DFT results

Compound  Space group  Case  lab value  Method  Remark  Top optical phonon [cm⁻¹]
Cd2HgSeTe2  I-4m2  -  -  DFT-PBEsol  without LO-TO splitting  166
NiCuWTi  F-43m  -  -  PET-OMat-S (machine-learned potential)  without LO-TO splitting  215
Al2CuPt  P2/m  -  -  PET-OMAD-S (machine-learned potential)  without LO-TO splitting  358
hcp Ag  P63/mmc  +1% uniaxial strain along [1-100]  -  EAM (force field)  without LO-TO splitting  172
ordered Si0.5Ge0.5  Imm2  -  Si0.5Ge0.5 (diamond-type random alloy, Fd-3m): highest zone-centre phonon = 490 cm⁻¹ (film, 300 K, Raman scattering)  PET-OMAD-S (machine-learned potential)  without LO-TO splitting  445
β-cobalt aluminide  -  uniaxial [110] strain of +1.5%  -  EAM (force field)  without LO-TO splitting  383
ilmenite CdSnO3  R-3  -  -  PET-OMAD-S (machine-learned potential)  without LO-TO splitting  588
B1 cesium bromide  -  -  CsBr (Pm-3m): highest zone-centre phonon = 76.39 cm⁻¹ (measured phonon dispersion)  DFT-PBE  without LO-TO splitting  64
AgMo  Pmma  -  -  PET-OMAD-S (machine-learned potential)  without LO-TO splitting  220
Al2CuIr  P-6m2  -  -  DFT-PBEsol  without LO-TO splitting  352
CaCu5-type Cu5Y  -  -  -  PET-OMAD-S (machine-learned potential)  without LO-TO splitting  271
WMoCuAl5  P4/mmm  -  -  PET-OMat-S (machine-learned potential)  without LO-TO splitting  382
hcp rhenium  P63/mmc  at 6 GPa  -  DFT-PBEsol  without LO-TO splitting  120
ordered Sc0.5In0.5N  R-3m  -  -  DFT-PBE  without LO-TO splitting  563
LaRhGa3  I4mm  -  -  DFT-PBEsol  without LO-TO splitting  240
NiHfSi  F-43m  at 8 GPa  -  DFT-PBEsol  without LO-TO splitting  335
2H-silicon carbide  P63mc  +1.6% equibiaxial strain in (0001)  unstrained SiC (3-layer polytype, F-43m): highest zone-centre phonon = 795 cm⁻¹ (Raman)  DFT-PBEsol  without LO-TO splitting  813
CaF2-type cobalt disilicide  -  -  -  DFT-PBEsol  without LO-TO splitting  343
ordered Ga0.5Al0.5Sb  P-4m2  at 6 GPa  -  PET-OMAD-S+D3(BJ) (machine-learned potential)  without LO-TO splitting  371
ZnKSb  P63/mmc  -  -  PET-OMAD-S (machine-learned potential)  without LO-TO splitting  207
W2TaTi  P4/mmm  -  -  PET-OMat-S (machine-learned potential)  without LO-TO splitting  247
AlB2-type scandium diboride  P6/mmm  at 3 GPa  -  PET-MAD-S 1.6 (machine-learned potential)  without LO-TO splitting  724
ω-titanium  -  -0.5% equibiaxial strain in (0001)  -  PET-OMat-S (machine-learned potential)  without LO-TO splitting  212
Nb2VCN2  I4mm  -  -  PET-OMAD-S (machine-learned potential)  without LO-TO splitting  658